Calculated properties

Calculations on Fe7Co3Pd3Ni (P4mm) (+3.6% biaxial strain in the (001) plane) with MACE-MPA-0 (machine-learned potential) yield a volume per atom of 12.9 Å³/atom.
Calculations on Ti$_{2}$MnCo (P4/mmm) with DFT-PBEsol yield a formation energy of -0.42 eV/atom.
Calculations on cubic perovskite barium metatitanate (-1% equibiaxial strain in (111)) with DFT-PBE yield an E$_{strained}$ − E$_{unstrained}$ of 3.288 meV atom⁻¹ and an average in-plane stress (tensile positive) of -3.774 GPa.
Calculations on Hf$_{2}$Si$_{3}$C$_{5}$ (P3m1) (+3% (11$\bar{2}$0) biaxial strain, out-of-plane dimension fixed) with WC yield a computed E$_{g}$ (direct) of 1.144 eV.
Calculations on BaSnZr$_{2}$O$_{6}$ (Pmm2) (-1% equibiaxial strain in (001)) with DFT-PBEsol yield a volume per atom of 14.4 Å³/atom.
Calculations on ZrTa$_{7}$C$_{8}$ (I4/mmm) (-2.4% equibiaxial strain in (001)) with DFT-PBEsol yield an out-of-plane strain ε$_{⊥}$ for the (001) orientation of 0.873 %.
With B3PW91, we obtain for Al$_{2}$NP (P$\bar{6}$m2) a computed E$_{g}$ (direct) of 1.886 eV.
With PET-OMat-S (machine-learned potential), we obtain for HfZr$_{2}$TiO$_{8}$ (C222) a lowest zone-centre optic mode frequency (negative when imaginary) of 100.5 1/cm.
With DFT-PBE, we obtain for TaNbS$_{5}$ (Pmm2) (remark: doubtful: it relaxed to a cell whose proportions differ from the given one's by over 8%) a formation energy of -0.79 eV/atom.
Calculations on TaNbP$_{2}$ (Pc) (+2% equibiaxial strain in (001)) with WC yield a computed E$_{gap}$ of 0.00 eV.
With SevenNet-0+D3(BJ) (machine-learned potential), we obtain for TiSiCO$_{6}$ (P2) (remark: without LO-TO splitting) a highest optical phonon frequency at Γ of 1208 1/cm.
Calculations on HfWTaC$_{3}$ (P3m1) with DFT-PBEsol yield a crystallographic density D$_{x}$ of 14.50 g/cc, an average nearest-neighbor distance of 2.214 Å, an a-axis lattice constant of 3.153 Å, a c-axis lattice parameter of 7.705 Å and an average nearest-neighbor distance at the 6-coordinate Hf site of 2.273 Å.
With HSE06@PBE, we obtain for RbLaHfZrO$_{6}$ (Cm) ([010], [001] shear strain component = +4.5%) a computed E$_{g}$ (direct) of 5.484 eV.
With DFT (LDA), we obtain for SnSi$_{3}$Ge$_{4}$ (Cm) (-0.8% equibiaxial strain in (001)) a volume per atom of 21.8 Å³/atom.
Calculations on Pb$_{2}$ZrSnO$_{6}$ (P4mm) with DFT (LDA) (remark: doubtful: it includes the strain energy of another functional's geometry) yield a formation energy of -2.13 eV/atom.
With RPBE, we obtain for Hf$_{3}$TiO$_{8}$ (Cmmm) a volume per atom of 10.8 Å³/atom.
Calculations on Ba$_{2}$BiNbO$_{6}$ (P4/mmm) with MACE-MPA-0 (machine-learned potential) yield a lowest zone-centre optic mode frequency (negative when imaginary) of -256.0 1/cm.
With DFT-PBEsol, we obtain for Y$_{2}$Sc$_{2}$AlInSb$_{6}$ (P2/m) a computed E$_{gap}$ of 0.00 eV.
With DFT-PBEsol, we obtain for HfZr$_{3}$N$_{4}$ (Pm$\bar{3}$m) a D(E) averaged from about 0.2 eV below to about 0.2 eV above E$_{F}$ of 0.322 states/eV per atom.
Calculations on Ti6GaBSb (P-6) with DFT-PBE yield a computed E$_{gap}$ of 0.00 eV.
With DFT-PBE, we obtain for WTiO4 (Cmmm) (-1% biaxial strain in the (100) plane) a volume per atom of 10.9 Å³/atom.
With RPBE, we obtain for YRu$_{3}$SnSi (P$\bar{6}$m2) (+2.4% equibiaxial strain in (0001)) a magnetic moment of 0.11 μB per atom.
With DFT (LDA), we obtain for Zn$_{2}$SeTe (P3m1) a C$_{13}$ of 35.03 GPa, a C$_{33}$ of 121.1 GPa, a C$_{44}$ of 22.60 GPa, a Poisson's ratio (Voigt–Reuss–Hill average) of 0.305, an aggregate compressional wave velocity V$_{P}$ of 4.147 km s⁻¹ and a transverse wave speed c$_{T}$ in a polycrystalline solid of 2.198 km s⁻¹.
With PET-OMat-S (machine-learned potential), we obtain for TiCo$_{2}$PtSi$_{4}$ (Pm) a lowest zone-centre optic mode frequency (negative when imaginary) of 113.3 1/cm.
With DFT (r2SCAN), we obtain for Cd$_{2}$MoSiO$_{6}$ (Fm$\bar{3}$m) (remark: doubtful: it includes the strain energy of another functional's geometry) a formation energy of -1.78 eV/atom.
Measurements on Ba2FeSi2O7 (P-421m) find an ordered moment of 2.95 μB (tetragonal, for Fe, neutron powder diffraction). Calculations on melilite-type Ba$_{2}$FeSi$_{2}$O$_{7}$ with PBE+U yield a maximum local spin moment of 3.730 μB.
With hybrid DFT (HSE06), we obtain for SrZnSn2O6 (R3) a computed E$_{g}$ (direct) of 3.525 eV.
Calculations on TiCrWN$_{3}$ (P3m1) (pressurized to 6 GPa) with DFT-PBEsol yield a computed E$_{gap}$ of 0.00 eV.
With DFT-PBEsol, we obtain for rock-salt columbium carbide a D(E) averaged from about 0.2 eV below to about 0.2 eV above E$_{F}$ of 0.361 states/eV per atom and a ⟨v$_{F}$⟩ of 8.205 10⁵ m/s.
When Mo (Im-3m) is measured, the C44 is 109.2 GPa (single crystal, 273 K), the Poisson's ratio is 0.293 (bcc), the longitudinal speed of sound is 6.29 km/s (293 K), the transverse speed of sound is 3350 m/s (298 K) and the Debye temperature is 380 K (approximate value). With DFT (LDA), we obtain for body-centered cubic molybdenum a C$_{44}$ of 115.1 GPa, a Poisson's ratio (Voigt–Reuss–Hill average) of 0.304, an aggregate compressional wave velocity V$_{P}$ of 6.732 km s⁻¹, a transverse wave speed c$_{T}$ in a polycrystalline solid of 3.571 km s⁻¹ and a Debye temperature Θ$_{D}$ from the average sound velocity of 480.0 K.
Calculations on WMo$_{3}$S$_{4}$Se$_{4}$ (P3m1) (-1% equibiaxial strain in (0001)) with MACE-MPA-0+D3(BJ) (machine-learned potential) yield a volume per atom of 18.7 Å³/atom.
Calculations on PtCo$_{3}$GeSi$_{3}$ (Pm) (+1.2% equibiaxial strain in (001)) with DFT-PBEsol yield an electronic density of states at the Fermi level N(E$_{F}$) of 0.366 states/eV per atom.